Y2IrSi (space group Amm2), -1% uniaxial strain along [001]; DFT (r2SCAN); density of states within about 0.2 eV of the Fermi energy: 0.633 states/eV per atom; Fermi-surface average of vF: 3.404 10⁵ m/s; ΔE vs. the undeformed cell: 0.567 meV/atom; uniaxial stress σ (positive in tension): -0.673 GPa
1T-hafnium diselenide; HSE06+D3(BJ); theoretical energy gap: 0.77 eV [measured: band gap = 1.1 eV]
Na₂TaSBr₅ (space group I4mm, No. 107); DFT (r2SCAN); theoretical minimum direct band gap: 1.871 eV
V₂MoCr (space group F4̄3m, No. 216); RPA@r2SCAN; ΔEf: -0.06 eV atom⁻¹
YIrP₂ (space group I4̄m2, No. 119); DFT-LDA; density of states within about 0.2 eV of the Fermi energy: 0.446 states/eV per atom; Fermi-surface average of vF: 4.565 10⁵ m/s
CaPd₂Au₄ (space group I4/mmm, No. 139); HSE12; density of states within about 0.2 eV of the Fermi energy: 0.231 states/eV per atom
GaAl₂NAs₂ (space group Imm2, No. 44); DFT (r2SCAN); density of states within about 0.2 eV of the Fermi energy: 0.014 states/eV per atom
TaNbTi₂C₂ (space group P3m1, No. 156); hybrid DFT (HSE06); density of states within about 0.2 eV of the Fermi energy: 0.787 states/eV per atom
VHf₂WC₄ (space group Pmmm, No. 47); DFT (r2SCAN); calculated density: 12.03 g/cm^3; ⟨dNN⟩: 2.216 Å; lattice parameter a: 3.157 Å; unit-cell parameter b: 4.432 Å; c-axis length: 6.314 Å; mean W-site bond distance (CN = 6): 2.229 Å
Pd7Au (space group Fm-3m); DFT (PBEsol); V/N: 14.8 Å^3/atom
V₂SnWS₈ (space group Pmm2, No. 25); DFT (PBEsol); theoretical energy gap: 0.00 eV
Mn₄Al₃In (space group I4/mmm, No. 139); MACE-MPA-0 (machine-learned potential) (remark: doubtful: it relaxed to a cell whose proportions differ from the given one's by over 8%); V/N: 14.4 Å^3/atom
zinc blende boron phosphide, (110)-plane biaxial strain: -3%; DFT (PBEsol); theoretical minimum direct band gap: 3.029 eV [measured: BP (F-43m): smallest direct gap = 4.25 eV (film, photo- and electroreflectance)]
PtNi₂Si₄ (space group R3̄m, No. 166); hybrid DFT (HSE06); ΔEf: -0.52 eV atom⁻¹
Na3H2F (space group I4/mmm); DFT (r2SCAN); average electronic part of the relative permittivity: 2.443; directionally averaged long-wavelength refractive index: 1.563; birefringence Δn (ne − no): -0.025
ZrTaAs₂ (space group P6̄m2, No. 187); DFT-LDA; density of states within about 0.2 eV of the Fermi energy: 0.529 states/eV per atom
HfTiS₂Se₂ (space group C2/m, No. 12); rVV10; ΔEf: -1.37 eV atom⁻¹
rutile-type ruthenium dioxide; GFN1-xTB (tight binding) (remark: without LO-TO splitting); highest optical phonon frequency at Γ: 532 cm⁻¹ [measured: highest zone-centre phonon = 716 cm⁻¹ (rutile, single crystal, B2g, highest of Raman-active modes only, Raman scattering)]
BaYTe₂F (space group P4/mmm, No. 123), lattice fixed to that of BaYSe₂F; DFT (r2SCAN); theoretical energy gap: 0.81 eV
AlYSn2 (space group I4/mmm); hybrid DFT (HSE06); theoretical energy gap: 0.00 eV
Ba2Ga (space group I4/mmm); hybrid DFT (HSE06); ΔEf: -0.27 eV atom⁻¹
chalcopyrite cadmium germanium phosphide (space group I4̄2d, No. 122); DFT (PBEsol); elastic tensor component C44: 49.50 GPa; highest phonon frequency at q = 0 for the cell used in the calculation: 377.1 cm⁻¹; Voigt-Reuss-Hill Poisson ratio ν_VRH: 0.284; vL (polycrystal): 5.151 km s⁻¹; polycrystalline shear wave velocity: 2.827 km s⁻¹; θD from elastic constants: 334.0 K [measured: Debye temperature = 340 K]
Sr₂SnPbSi (space group Pm, No. 6), (010)-plane biaxial strain: +1.2%; DFT (r2SCAN); V/N: 31.9 Å^3/atom
TaTiGe (space group P6̄2m, No. 189); DFT (PBEsol) (remark: doubtful: the average over energy may be far from the value at the Fermi level itself, and can even change the other way); density of states within about 0.2 eV of the Fermi energy: 0.765 states/eV per atom
CaPd₅ (space group P6/mmm, No. 191); PET-OMAD-S (machine-learned potential); elastic tensor component C44: 58.68 GPa; Voigt-Reuss-Hill Poisson ratio ν_VRH: 0.307; vL (polycrystal): 4.871 km s⁻¹; polycrystalline shear wave velocity: 2.572 km s⁻¹; θD from elastic constants: 329.8 K
MgScRh (space group P6̄2m, No. 189); DFT (r2SCAN); lattice parameter a: 7.034 Å; c-axis length: 3.834 Å; calculated density: 5.221 g/cm^3; ⟨dNN⟩: 2.708 Å
In₂AlGaSe₄ (space group Cm, No. 8); hybrid DFT (HSE06); mean bond length at the Se site for 2-fold coordination: 2.414 Å
YAlTe₂ (space group Pm, No. 6); DFT (PBEsol); min. optical phonon freq. at Γ (imag. as negative): 16.34 cm⁻¹
CaTaIr₂Al (space group I4̄m2, No. 119); PET-OMat-S (machine-learned potential); ΔEf: -0.67 eV atom⁻¹
CaPd₂PGe (space group I4mm, No. 107); DFT (r2SCAN); calculated density: 6.703 g/cm^3; ⟨dNN⟩: 2.557 Å; lattice parameter a: 4.217 Å; c-axis length: 9.933 Å; mean Ge-site bond distance (CN = 5): 2.480 Å
Mn₂GeS₄ (space group I4̄2m, No. 121); DFT (PBEsol) (remark: without LO-TO splitting); highest optical phonon frequency at Γ: 359 cm⁻¹
ScTaO4 (space group I41md); SevenNet-0 (machine-learned potential) (remark: without LO-TO splitting); highest optical phonon frequency at Γ: 786 cm⁻¹